Calculated properties

chalcopyrite MgSiAs2
functional: HSE06+D3
calculated band gap: 1.7 eV
expt.: optical gap = 1.83 eV (at an unstated temperature)

LaNb7O12 in P21/c
functional: DD-RSH-CAM with r²SCAN's spin-orbit coupling
calculated band gap: 1.2 eV

Rb2Sc2In2O7 in P-31m
functional: HSE06
calculated band gap: 4.2 eV

Na2Sn3O7 in Pnma
functional: HSE06
calculated band gap: 3.7 eV

K2Pt(CN)4 in Pccn
functional: HSE06
calculated band gap: 3.8 eV

beta′-As2Te3
functional: HSE06
calculated band gap: 0.6 eV
expt.: As2Te3 (amorphous): optical gap = 0.83 eV (300 K, liquid quenched)

Ba6Bi3O in Cmc21
functional: PBEsol
calculated band gap: 0.0 eV

K2Ca2Si2O7 in P-31m
functional: HSE06
calculated band gap: 6.6 eV